orthorhombic SiSe2 [Ibam] / SCAN / length of lattice vector a 6.231 angstrom / lattice parameter b 9.775 angstrom / unit cell dimension c 5.876 angstrom; vs measured: a = 5.998 Å (structure determination, on the paper's own axes)
V5Si3 [I4/mcm] / RPBE / length of lattice vector a 9.454 angstrom / unit cell dimension c 4.762 angstrom; vs measured: a = 9.431, c = 4.756 Å (tetragonal)